HISS+SOC predicts that Zn₄SSe₂Te (space group P4̄m2) has an atomic volume of 23 A^3/atom.
PBEsol gives SnSiGe₂ (space group R3m) ((0001)-plane biaxial strain: +1.5%) an atomic volume of 25 A^3/atom.
Stillinger-Weber (force field) predicts that CdZnS₂ (space group R3m) has an atomic volume of 22 A^3/atom.
PBEsol gives InGaNSb (space group Pmn2₁) an atomic volume of 21 A^3/atom.
MS-B86bl gives K3AuSe2 (space group R-3c) an atomic volume of 38 A^3/atom. Experimentally, it has a volume of 34.49 Å³/atom (diffraction).
PBEsol gives MgCd₃STe₃ (space group Pm) an atomic volume of 31 A^3/atom.
HSE06 predicts that baddeleyite-type NbNO (space group P21/c) (+1% biaxial strain in the (010) plane) has an atomic volume of 11 A^3/atom. Experimentally, unstrained NbNO (P21/c) has a volume of 10.65 Å³/atom (diffraction).
r2SCAN predicts that Mg2LaY3 (space group P4/mmm) has an atomic volume of 30 A^3/atom.